1. ordered Sc2In0.5Al0.5 (P-6m2): r²SCAN length of lattice vector a 4.963 Å, unit cell dimension c 6.236 Å, density 4.015 g/cc, ⟨dNN⟩ 2.923 Å, minimum first-shell coordination distance d_min of Sc 2.865 Å, first-shell Sc bond distance (max.) 3.281 Å
2. In7P2As2Sb3 (I-4m2): r²SCAN length of lattice vector a 4.419 Å, unit cell dimension c 43.61 Å, density 5.385 g/cc, ⟨dNN⟩ 2.674 Å
3. Rb2HOBr (P2_1/m), -1% uniaxial strain along [001]: r²SCAN length of lattice vector a 6.964 Å, lattice constant b 4.494 Å, unit cell dimension c 8.837 Å, density 3.382 g/cc, ⟨dNN⟩ 2.143 Å, minimum first-shell coordination distance d_min of Br 3.189 Å; vs experiment: Rb2HOBr (P21/m): a = 6.918, b = 4.483, c = 8.85 Å (single crystal, single-crystal X-ray diffraction, on the paper's own axes)
4. ZrTi2Se6 (zirconium titanium selenide) (R-3), +4.5% biaxial strain in the (0001) plane: r²SCAN+D3(BJ) length of lattice vector a 6.566 Å, unit cell dimension c 17.77 Å, density 4.962 g/cc, ⟨dNN⟩ 2.609 Å, minimum first-shell coordination distance d_min of Se 2.597 Å, first-shell Se bond distance (max.) 2.704 Å
5. ZnCu2GeTe4 (I-42m), -4.5% uniaxial strain along [110]: r²SCAN length of lattice vector a 5.896 Å, unit cell dimension c 12.28 Å, density 6.039 g/cc, ⟨dNN⟩ 2.562 Å, minimum first-shell coordination distance d_min of Ge 2.623 Å, first-shell Ge bond distance (max.) 2.646 Å; vs experiment: unstrained ZnCu2GeTe4 (I-42m): a = 5.954 Å (reported as stannite, Cu/Zn disorder likely, X-ray diffraction); unstrained ZnCu2GeTe4 (stannite, I-42m): density 6.067 g/cm³ (300 K, X-ray)
6. Nb-Pd compound Nb5Pd (Cmmm): r²SCAN length of lattice vector a 4.660 Å, lattice constant b 13.51 Å, unit cell dimension c 3.320 Å, density 9.072 g/cc, ⟨dNN⟩ 2.788 Å
7. ordered Sn0.0625Ge0.75Si0.1875 (P3m1), +1.5% biaxial strain in the (0001) plane: r²SCAN length of lattice vector a 4.069 Å, unit cell dimension c 26.25 Å, density 4.740 g/cc, ⟨dNN⟩ 2.454 Å, minimum first-shell coordination distance d_min of Si 2.398 Å, first-shell Si bond distance (max.) 2.469 Å
8. Zr-Pd-Al compound Zr2PdAl3 (R-3m): r²SCAN length of lattice vector a 5.345 Å, unit cell dimension c 12.62 Å, density 5.904 g/cc, ⟨dNN⟩ 2.753 Å
9. cubic double perovskite strontium aluminum tantalate: HSE06 length of lattice vector a 7.785 Å, density 6.747 g/cc, ⟨dNN⟩ 2.089 Å, mean Sr–neighbor distance (12 nearest neighbors) 2.752 Å; vs experiment: a = 7.795 Å (polycrystal)
10. Li2SnS3 (lithium tin sulfide) (Imm2): r²SCAN length of lattice vector a 3.910 Å, lattice constant b 11.94 Å, unit cell dimension c 5.664 Å, density 2.873 g/cc, ⟨dNN⟩ 2.387 Å; vs experiment: Li2SnS3 (monoclinic, C2/c): density 3.507 g/cm³ (X-ray density)
11. ZnCu2SiSe2Te2 (Fmm2), +1% uniaxial strain along [001]: r²SCAN length of lattice vector a 8.062 Å, lattice constant b 8.188 Å, unit cell dimension c 11.57 Å, density 5.511 g/cc, ⟨dNN⟩ 2.433 Å, minimum first-shell coordination distance d_min of Cu 2.416 Å
12. Na2TaBiO6 (sodium tantalum bismuth oxide) (R3): r²SCAN length of lattice vector a 5.572 Å, unit cell dimension c 13.82 Å, density 7.133 g/cc, ⟨dNN⟩ 2.057 Å, minimum first-shell coordination distance d_min of Bi 2.075 Å, first-shell Bi bond distance (max.) 2.101 Å